{"formula": "ZrTa₂Ru", "sg": "P4mm, no. 99", "xc": "PET-OMAD-S (machine-learned potential)", "remark": "without LO-TO splitting", "highest phonon wavenumber at q = 0 (without LO–TO splitting) [cm-1]": 208}
{"formula": "BPO₄", "sg": "F4̄3m, no. 216", "xc": "GGA-PBEsol", "remark": "without LO-TO splitting", "highest phonon wavenumber at q = 0 (without LO–TO splitting) [cm-1]": 1280}
{"formula": "SrCaNCl", "sg": "P3̄m1, no. 164", "xc": "PET-OMat-S (machine-learned potential)", "remark": "without LO-TO splitting", "highest phonon wavenumber at q = 0 (without LO–TO splitting) [cm-1]": 476}
{"formula": "IrN2", "sg": "P21/c", "case": "+1.5% uniaxial strain along [100]", "xc": "HSE", "remark": "without LO-TO splitting", "highest phonon wavenumber at q = 0 (without LO–TO splitting) [cm-1]": 954}
{"formula": "Cr₄N", "sg": "Cmmm, no. 65", "case": "under an applied pressure of 2.5 GPa", "xc": "MACE-MPA-0 (machine-learned potential)", "remark": "without LO-TO splitting", "highest phonon wavenumber at q = 0 (without LO–TO splitting) [cm-1]": 627}
{"formula": "RbZn₄P₂As", "sg": "P4/mmm, no. 123", "xc": "r²SCAN", "remark": "without LO-TO splitting", "highest phonon wavenumber at q = 0 (without LO–TO splitting) [cm-1]": 313}
{"formula": "Cs₂GeClBr₅", "sg": "I4mm, no. 107", "xc": "AM05", "remark": "without LO-TO splitting", "highest phonon wavenumber at q = 0 (without LO–TO splitting) [cm-1]": 279}
{"formula": "Mg2Sc2Cu3", "sg": "R-3m", "xc": "GGA-PBEsol", "remark": "without LO-TO splitting", "highest phonon wavenumber at q = 0 (without LO–TO splitting) [cm-1]": 287}
{"formula": "AgZn₂InSe₄", "sg": "I4̄2m, no. 121", "xc": "r²SCAN", "remark": "without LO-TO splitting", "highest phonon wavenumber at q = 0 (without LO–TO splitting) [cm-1]": 221}
{"formula": "CaSnO₃", "sg": "R3̄, no. 148", "case": "-1% [112̄0] uniaxial strain", "xc": "r²SCAN", "remark": "without LO-TO splitting", "highest phonon wavenumber at q = 0 (without LO–TO splitting) [cm-1]": 626}
{"formula": "NiAs-type BaO", "sg": "P6₃/mmc, no. 194", "xc": "GGA-PBEsol", "remark": "without LO-TO splitting", "highest phonon wavenumber at q = 0 (without LO–TO splitting) [cm-1]": 428, "observed": "BaO (Fm-3m): highest zone-centre phonon = 146 cm⁻¹ (infrared TO mode)"}
{"formula": "Zn₄BiTeSBr", "sg": "I4̄m2, no. 119", "xc": "MACE-MPA-0 (machine-learned potential)", "remark": "without LO-TO splitting", "highest phonon wavenumber at q = 0 (without LO–TO splitting) [cm-1]": 243}
{"formula": "N₂S₃O", "sg": "Cc, no. 9", "xc": "r²SCAN+D3(BJ)", "remark": "without LO-TO splitting", "highest phonon wavenumber at q = 0 (without LO–TO splitting) [cm-1]": 1105}
{"formula": "Hf₂Mo", "sg": "P3̄m1, no. 164", "xc": "SevenNet-l3i5 (machine-learned potential)", "remark": "without LO-TO splitting", "highest phonon wavenumber at q = 0 (without LO–TO splitting) [cm-1]": 171}
{"formula": "ZrAuCl6", "sg": "P-1", "xc": "rVV10", "remark": "without LO-TO splitting", "highest phonon wavenumber at q = 0 (without LO–TO splitting) [cm-1]": 327}
{"formula": "AuPt₂Zn", "sg": "I4̄m2, no. 119", "case": "(001)-plane biaxial strain: -3%", "xc": "HSE", "remark": "without LO-TO splitting", "highest phonon wavenumber at q = 0 (without LO–TO splitting) [cm-1]": 177}
{"formula": "chalcopyrite CuInS₂", "sg": "I4̄2d, no. 122", "xc": "GGA-PBEsol", "remark": "without LO-TO splitting", "highest phonon wavenumber at q = 0 (without LO–TO splitting) [cm-1]": 320, "observed": "highest zone-centre phonon = 328 cm⁻¹ (infrared spectroscopy)"}
{"formula": "HfSnSe2Te2", "sg": "P-3m1", "xc": "rVV10", "remark": "without LO-TO splitting", "highest phonon wavenumber at q = 0 (without LO–TO splitting) [cm-1]": 223}
{"formula": "SrPd₅", "sg": "P6/mmm, no. 191", "xc": "PET-OMAD-S (machine-learned potential)", "remark": "without LO-TO splitting", "highest phonon wavenumber at q = 0 (without LO–TO splitting) [cm-1]": 254}
{"formula": "WNbS₃Te", "sg": "P3m1, no. 156", "xc": "rVV10", "remark": "without LO-TO splitting", "highest phonon wavenumber at q = 0 (without LO–TO splitting) [cm-1]": 372}
{"formula": "Rb2BiSbO4", "sg": "C2", "case": "-3% uniaxial strain along [100]", "xc": "r²SCAN", "remark": "without LO-TO splitting", "highest phonon wavenumber at q = 0 (without LO–TO splitting) [cm-1]": 614}
{"formula": "Sc₆Cu₄AlIn", "sg": "I4/mmm, no. 139", "xc": "GGA-PBEsol", "remark": "without LO-TO splitting", "highest phonon wavenumber at q = 0 (without LO–TO splitting) [cm-1]": 273}
{"formula": "thortveitite-type Sc₂Si₂O₇", "case": "(001)-plane biaxial strain: +1.2%", "xc": "r²SCAN", "remark": "without LO-TO splitting", "highest phonon wavenumber at q = 0 (without LO–TO splitting) [cm-1]": 1143}
{"formula": "Pb5GeSn4", "sg": "I-4m2", "case": "at 4 GPa", "xc": "GGA-PBEsol", "remark": "without LO-TO splitting", "highest phonon wavenumber at q = 0 (without LO–TO splitting) [cm-1]": 195}
{"formula": "Ni₇Ge", "sg": "Fm3̄m, no. 225", "case": "+3.6% (001) biaxial strain, out-of-plane dimension fixed", "xc": "GGA-PBEsol", "remark": "without LO-TO splitting", "highest phonon wavenumber at q = 0 (without LO–TO splitting) [cm-1]": 267}
{"formula": "HfTiIr₄Zn₂", "sg": "P4/mmm, no. 123", "xc": "PET-OMat-S (machine-learned potential)", "remark": "without LO-TO splitting", "highest phonon wavenumber at q = 0 (without LO–TO splitting) [cm-1]": 290}
{"formula": "YPd2AgGa2", "sg": "P-3m1", "xc": "GGA-PBEsol", "remark": "without LO-TO splitting", "highest phonon wavenumber at q = 0 (without LO–TO splitting) [cm-1]": 210}
{"formula": "AlAgZn", "sg": "P6̄m2, no. 187", "case": "using the MgAgZn cell parameters", "xc": "GGA-PBEsol", "remark": "without LO-TO splitting", "highest phonon wavenumber at q = 0 (without LO–TO splitting) [cm-1]": 181}
{"formula": "BiAsO4", "sg": "I41/a", "case": "-1% biaxial strain in the (110) plane", "xc": "GGA-PBEsol", "remark": "without LO-TO splitting", "highest phonon wavenumber at q = 0 (without LO–TO splitting) [cm-1]": 783}
{"formula": "β-SeO₂", "sg": "Pmc2₁, no. 26", "case": "+1.6% (001) biaxial strain, out-of-plane dimension fixed", "xc": "rVV10", "remark": "without LO-TO splitting", "highest phonon wavenumber at q = 0 (without LO–TO splitting) [cm-1]": 860}
{"formula": "B1 AlN", "case": "-3.6% (001) biaxial strain, out-of-plane dimension fixed", "xc": "r²SCAN+D3(BJ)-ATM", "remark": "without LO-TO splitting", "highest phonon wavenumber at q = 0 (without LO–TO splitting) [cm-1]": 623, "observed": "AlN (F-43m): highest zone-centre phonon = 646 cm⁻¹ (film, infrared spectroscopic ellipsometry)"}
{"formula": "GaAl4BN6", "sg": "Cm", "xc": "r²SCAN", "remark": "without LO-TO splitting", "highest phonon wavenumber at q = 0 (without LO–TO splitting) [cm-1]": 969}